Simulation summary

monoclinic ZrTiTa4Mo6 (C2/m), under 5 GPa by GGA-PBEsol → mean density of states in a window of roughly ±0.4 eV centred on E_F 0.957 states/eV per atom
tetragonal Hg2SnGeP4 (I-4) by HSE06 hybrid DFT → cell volume per atom 23.8 Å^3/atom
orthorhombic Li3PSe4 (Pmn2_1), under 1.5 GPa by r2SCAN+D3(BJ) → relative permittivity ε_r (electronic contribution, averaged over directions) 4.702, n_avg (long-wavelength limit, mean over directions) 2.168
orthorhombic HfTi3Zr4N2 (Fmmm) by r2SCAN+SOC → cell volume per atom 16.9 Å^3/atom
tetragonal Ti4TaCo5 (P4/mmm) by GGA-PBEsol → net spin moment 0.18 Bohr magnetons per atom
GaBNP (P3m1), -4.5% biaxial strain in the (10-10) plane by rev-vdW-DF2 → cell volume per atom 11.0 Å^3/atom
hexagonal Ni4SiAs3 (P-6m2) by PBEsol+DMFT → largest paramagnetic-state d-shell local moment at long times 0.058 μ_B, max. instantaneous d moment 1.010 μ_B, m*/m_band 1.167
monoclinic Ga3AlN3Sb (Cm), +1.2% isotropic strain within the (001) plane by r2SCAN meta-GGA (remark: without LO-TO splitting) → maximum zone-center phonon frequency (no LO-TO splitting) 602 1/cm
HfTiN2S (I4mm) by GLLB-SC → hole effective mass (harmonic mean over directions) 0.693 m_0
rhombohedral LaBiRuAlO6 (R3), under 12 GPa by rev-vdW-DF2 → net spin moment 0.10 Bohr magnetons per atom
cubic Ti4O (Pm-3m) by r2SCAN+rVV10 → calculated E_gap 0.00 eV
CuAlO2 (Pna21) by GGA-PBEsol → Debye temperature from elastic constants 459.5 K
wurtzite InP (P6_3mc), under uniaxial strain of +1% in the [1-100] direction by HSE06 hybrid DFT → calculated smallest valence-to-conduction band gap at the same k-point 1.396 eV; vs experiment: InP (P63mc): band gap 1.42 eV (nanostructure, 300 K, photoluminescence)
tetragonal V8Pd (I4/mmm) by MACE-MPA-0 (machine-learned potential) → bulk modulus B_0 187 GPa
tetragonal NaAgGa2S4 (I-4) by PBEsol+D3 (remark: without LO-TO splitting) → maximum zone-center phonon frequency (no LO-TO splitting) 382 1/cm
trigonal In6P3AsSb2 (P3m1), under uniaxial strain of -1.5% in the [1-100] direction by DFT-LDA → cell volume per atom 28.0 Å^3/atom
In3AlP4 (I-42m), -2.4% biaxial strain in the (100) plane, other dimensions held by PET-OMAD-S (machine-learned potential) → ΔE vs. the undeformed cell 13.87 meV per atom, average in-plane stress (tensile positive) -4.056 GPa
chalcopyrite-type ZnGeP2, -0.5% isotropic strain within the (001) plane by r2SCAN meta-GGA (remark: without LO-TO splitting) → maximum zone-center phonon frequency (no LO-TO splitting) 396 1/cm; vs experiment: unstrained ZnGeP2 (I-42d): highest zone-centre phonon 399 cm⁻¹ (optical phonon spectroscopy)
tetragonal Ni2CuGa (I-4m2) by DFT-LDA → mean density of states in a window of roughly ±0.2 eV centred on E_F 0.512 states/eV per atom, average Fermi velocity 4.976 10⁵ m/s
tetragonal Cs2MgI2Br2 (I4/mmm) by PET-OMAD-S (machine-learned potential) → bulk modulus B_0 14 GPa
rhombohedral LaFClI (R3m), +1.5% isotropic strain within the (0001) plane by r2SCAN+D3(BJ) → cell volume per atom 28.3 Å^3/atom
monoclinic Cu2TiSTe2 (C2/m) by r2SCAN meta-GGA → calculated density 5.836 g cm⁻³, avg. NN distance r_NN 2.444 angstrom, lattice parameter along the a axis 19.11 angstrom, unit-cell edge length b 3.892 angstrom, lattice parameter c 7.133 angstrom, β (conventional cell) 97.36 °
Zr2TiSnS6Se2 (Cm) by r2SCAN+D3(BJ) → mean density of states in a window of roughly ±0.4 eV centred on E_F 0.121 states/eV per atom, frequency of the highest optical mode at Γ in the computed cell 350.3 1/cm
trigonal Co2Zn2Ge (P-3m1) by r2SCAN meta-GGA → basal-plane ρ_e-ph at 300 K 12.63 μΩ·cm, ρ_c (phonon-limited, 300 K) 33.70 μΩ·cm, electron-phonon coupling constant λ 0.233, electron mean free path at 300 K 8.079 nm